Task: estimate the LAK result for Pb in Fm-3m.
Answer: computed bandgap 0.00 eV
In experiments on Pb (Fm-3m), the band gap is 0 eV (a metal, no gap).

Task: estimate the DFT-PBE result for Cs2PtC2 in P-3m1.
Answer: volume 30.2 Å³ per atom
Experiment gives it a volume of 28.71 Å³/atom (diffraction).

Q: What does DFT-PBE give for MgZnO₂ in P3m1, trigonal (superlattice period 1 + 1) (remark: doubtful)?
A: The orientationally averaged effective hole mass (harmonic average) is 0.770 m_0.

Task: estimate the hybrid DFT (HSE06) result for a free-standing 2D crystal of VAsBr.
Answer: net magnetic moment μ 0.33 Bohr magnetons per atom

Task: estimate the SevenNet-0 (machine-learned potential) result for HfZrW₂N₄ in P-3m1, trigonal (superlattice period 1 + 1).
Answer: bulk modulus K 385 GPa

Q: What does DFT-PBE give for TaWN2 in P3m1?
A: The mean density of states in a window of roughly ±0.4 eV centred on E_F is 0.630 states/eV per atom.

Task: estimate the DFT (r2SCAN) result for BaAgBi in P6₃/mmc, hexagonal.
Answer: volume 33.5 Å³ per atom
Experiment gives it a volume of 32.17 Å³/atom (293 K, diffraction).

Task: estimate the SevenNet-0 (machine-learned potential) result for AgAuYTlO₄ in P-6m2, hexagonal (superlattice period 2 + 2).
Answer: elastic constant C44 6.92 GPa